| Compound | Space group | Case | lab value | Method | Remark | Result |
|---|---|---|---|---|---|---|
| monoclinic TlAuCl4 | No. 12 | cell parameters taken from AuTlBr4 | - | HSE06 | doubtful | hole effective mass mh* harmonically averaged over directions 2.002 m_0 |
| orthorhombic Ag2O (argentous oxide) | No. 74 | - | Ag2O (Pn-3m): band gap 1.46 eV | N12 | - | theoretical minimum direct band gap 0.963 eV |
| trigonal AlCo2Si2 | No. 164 | biaxially strained by -3% in the (0001) plane, cell otherwise fixed | - | r2SCAN | - | avg. NN distance rNN 2.245 Å; shortest Al–neighbor distance in the first coordination shell 2.305 Å; maximum distance from Al to its first-shell neighbors 2.305 Å |
| monoclinic NaSbS2 (sodium metathioantimonite) | No. 12 | - | NaSbS2 (alloy, Fm-3m): smallest direct gap 2.0 eV (film, optical absorption) | LDA | - | theoretical minimum direct band gap 0.354 eV |
| tetragonal Ni3Pt2CoSi6 | No. 99 | - | - | MACE-MPA-0 (machine-learned potential) | without LO-TO splitting | highest Γ-point phonon frequency 369 1/cm |
| TaIr2 | Cmmm | -4.5% uniaxial strain along [100] | - | vdW-DF2 | - | theoretical bandgap energy 0.00 eV |
| Mg2HgSe2Te | Cmc21 | - | - | r2SCAN | - | hole effective mass mh* harmonically averaged over directions 0.432 m_0 |
| tetragonal PbPd5Ge | No. 123 | - | - | HSE06 | - | bulk modulus 149 GPa |
| tetragonal LiAg2SbSe4 | No. 121 | - | - | PBEsol | - | lowest Γ-point phonon frequency excluding acoustic modes (imaginary reported as negative) 18.93 1/cm |
| trigonal Mo2W3Nb4 | No. 164 | - | - | r2SCAN+SOC | - | E_form -0.08 eV/atom |
| orthorhombic Pd4W3V5 | No. 44 | - | - | PET-OMat-S (machine-learned potential) | - | lowest Γ-point phonon frequency excluding acoustic modes (imaginary reported as negative) 59.32 1/cm |
| tetragonal Ag3Ti | No. 139 | - | - | PBEsol | - | theoretical bandgap energy 0.00 eV |
| MoPt2 | Immm | at 12 GPa | - | LDA | - | DOS near EF (about ±0.2 eV) 0.576 states/eV per atom; ⟨vF⟩ 5.646 10⁵ m/s |
| cubic NbBaS3 | No. 221 | biaxially strained by +1.5% in the (001) plane | - | PBEsol | - | DOS near EF (about ±0.2 eV) 0.287 states/eV per atom; E_strained − E_unstrained 5.297 meV atom⁻¹; average in-plane stress (tensile positive) 2.597 GPa |
| tetragonal SnNi3Y2Ge4 | No. 115 | - | - | PBEsol | - | lowest Γ-point phonon frequency excluding acoustic modes (imaginary reported as negative) 36.89 1/cm |
| monoclinic Cu2MgSiSSe3 | No. 8 | - | - | r2SCAN | - | E_form -0.69 eV/atom |
| trigonal Zr2NaCl6 | No. 162 | cell parameters taken from NaTi2Cl6 | - | HSE06 | - | DOS near EF (about ±0.2 eV) 0.855 states/eV per atom |
| trigonal Tl2NiF6 | No. 164 | - | - | PET-MAD-S 1.6 (machine-learned potential) | without LO-TO splitting | highest Γ-point phonon frequency 605 1/cm |
| orthorhombic InFe2Y2 | No. 65 | biaxially strained by -0.8% in the (010) plane | - | r2SCAN+rVV10 | - | average volume per atom 20.3 A^3/atom |
| hexagonal Ti3Ta4 | No. 191 | - | - | PET-MAD-S 1.6 (machine-learned potential) | doubtful: the cell is unstable against strain in DFT | bulk modulus 139 GPa |
| hexagonal RuTa2C | No. 194 | P = 15 GPa | - | r2SCAN | - | DOS near EF (about ±0.2 eV) 0.518 states/eV per atom |
| In2Al5Sb6As | R3m | -3% biaxial strain in the (0001) plane | - | PBEsol | - | average volume per atom 28.6 A^3/atom |
| rhombohedral SnZn2GeO6 | No. 146 | - | - | GW (G₀W₀@PBE) | - | theoretical bandgap energy 3.15 eV |
| monoclinic Mg2LuYP2O2 | No. 10 | - | - | MACE-MPA-0+D3(BJ) (machine-learned potential) | - | bulk modulus 106 GPa |
| monoclinic C6H22N2O6P2 | No. 14 | - | - | GW (G₀W₀@r2SCAN) | - | theoretical minimum direct band gap 9.399 eV |
| triclinic C24H16F4I2N2 | No. 2 | -1.2% [010] uniaxial strain | - | rVV10 | - | maximum distance from C to its first-shell neighbors 1.509 Å |
| monoclinic Mg8Si3GeO16 | No. 6 | - | - | r2SCAN | - | E_form -2.99 eV/atom |
| trigonal MnZn2O3 | No. 164 | - | - | PET-OMat-S (machine-learned potential) | - | lowest Γ-point phonon frequency excluding acoustic modes (imaginary reported as negative) 102.7 1/cm |
| monoclinic Y2C3N6 | No. 12 | biaxially strained by +2.4% in the (001) plane, cell otherwise fixed | - | r2SCAN | - | E_strained − E_unstrained 8.070 meV atom⁻¹; average in-plane stress (tensile positive) 4.416 GPa |
| cubic Co2ZrMg | No. 225 | - | - | MS1 | - | E_form -0.23 eV/atom |
| hexagonal NiRu9 | No. 187 | - | - | PBEsol | - | average volume per atom 13.1 A^3/atom |
| Gd2S3-type yttrium(III) oxide | - | -3% [010] uniaxial strain | unstrained Y2O3 (Ia-3): band gap 5.5 eV | r2SCAN | - | theoretical bandgap energy 3.26 eV |